Computed values

| Formula | Space group | Theory | Volume [Å³/atom] | measured |
|---|---|---|---|---|
| BaPbHf₂(BO₃)₄ | R32 | r2SCAN | 12.7 | - |
| Nb₂SiTe₄ | P2₁/c | r2SCAN+rVV10 | 25.8 | - |
| Fe3GaGeTe3 | R3m | r2SCAN | 23.1 | - |
| TiWO₄ | P2₁/m | r2SCAN | 11.2 | - |
| CoRh₂O₄ (cobalt rhodite) | Imma | r2SCAN+U | 11.1 | - |
| LaSiI | P3̄m1 | r2SCAN | 31.7 | - |
| MgGe₂O₅ | Pmma | HSE06 | 12.7 | - |
| RbKBaYSe₃I | P2₁/m | r2SCAN | 35.2 | - |
| SOF2 | Pmn21 | r2SCAN+rVV10 | 15.4 | - |
| Sb₂O(SO₄)₂ | C2/c | r2SCAN | 13.8 | Sb2O(SO4)2 (P41212): volume = 14.23 Å³/atom (diffraction) |
| C14 PrOs₂ | - | r2SCAN | 19.0 | PrOs2 (Fd-3m): volume = 18.75 Å³/atom (diffraction) |
| K4Cu6O5 | P-62c | r2SCAN+U | 17.0 | - |
| NaLa₂AuO₆ | P2₁/c | r2SCAN | 13.6 | - |
| NaCaBr₅ | Pnma | HSEsol | 33.9 | - |
| Cu₃O | P4₂/nnm | r2SCAN | 12.1 | - |
| AlVO4 | P-1 | r2SCAN | 11.8 | - |
| cubic strontium hafnate | Pm3̄m | PBE0 | 14.0 | - |
| LiScWMo₂O₈ | Cmc2₁ | HSE06 | 11.0 | - |
| CoAu₂AlO₄ | P3̄m1 | r2SCAN | 11.0 | - |
| HgBeTe2 | I-42d | r2SCAN | 28.2 | - |
| Zn2SbAs | P212121 | r2SCAN+rVV10 | 21.6 | - |
| BeTiBO₄ | Pnma | r2SCAN | 8.2 | - |
| CsCu₂Se₂ | I4/mmm | r2SCAN | 24.1 | - |
| HfTa₂C₃ | Immm | r2SCAN | 11.5 | - |